Simulation summary

r2SCAN0 predicts that orthorhombic RbH3Se2O6 (space group P212121, orthorhombic) has a calculated minimum vertical gap between the valence and conduction bands of 6.86 eV. Experimentally, it has an optical gap of 4.84 eV (single crystal, 293 K, optical absorption edge).

HSE06 gives tetragonal europium orthovanadate (space group I41/amd, tetragonal) (geometry optimized with r2SCAN) a calculated minimum vertical gap between the valence and conduction bands of 3.43 eV.

r2SCANh gives cubic BiPdEr (space group F-43m, cubic) (remark: 4f levels left out) a calculated minimum vertical gap between the valence and conduction bands of 0.28 eV.

G0W0 from PBE predicts that orthorhombic CdTmCsTe3 (space group Cmcm, orthorhombic) (geometry from r2SCAN plus rVV10 nonlocal correlation) (remark: 4f levels left out) has a calculated minimum vertical gap between the valence and conduction bands of 2.69 eV. When it is measured, the band gap is 2.01 eV (orthorhombic).

an optimally tuned hybrid with spin-orbit coupling predicts that cubic TiCu3LiS4 (space group P-43m, cubic) (geometry optimized with r2SCAN) has a calculated minimum vertical gap between the valence and conduction bands of 3.27 eV.

B3LYP predicts that spinel manganese ferrite (space group Fd-3m, cubic) has a calculated minimum vertical gap between the valence and conduction bands of 1.59 eV.

HSE06 predicts that tetragonal Sc2Cu2Sr3O5S2 (space group I4/mmm, tetragonal) has a calculated minimum vertical gap between the valence and conduction bands of 3.05 eV. Experiment gives it an optical gap of 3.1 eV (at an unstated temperature).

r2SCAN+rVV10 predicts that orthorhombic LuPrSe3 (space group Cmcm, orthorhombic) (remark: 4f levels left out) has a calculated minimum vertical gap between the valence and conduction bands of 1.16 eV.

BLYP gives monoclinic In4P6S18 (space group P21/c, monoclinic) (remark: it relaxed far from the starting structure) a calculated minimum vertical gap between the valence and conduction bands of 1.20 eV.

DD-r2SCANH gives rutile titanium dioxide (geometry optimized with r2SCAN) a calculated minimum vertical gap between the valence and conduction bands of 3.45 eV. In the lab, it shows a smallest direct gap of 3.2 eV (rutile).

r2SCANh gives orthorhombic potassium titanyl arsenate (space group Pna21, orthorhombic) a calculated minimum vertical gap between the valence and conduction bands of 4.60 eV. Measurements on KTiO(AsO4) (Pna21) find an optical gap of 3.15 eV (along c, polarized transmission).

PBE0 gives orthorhombic bismuth selenoiodide (space group Pnma, orthorhombic) (geometry from r2SCAN plus rVV10 nonlocal correlation) a calculated minimum vertical gap between the valence and conduction bands of 2.81 eV. In experiments on BiSeI (Pnma), the smallest direct gap is 1.39 eV (film, room-temperature photoluminescence peak).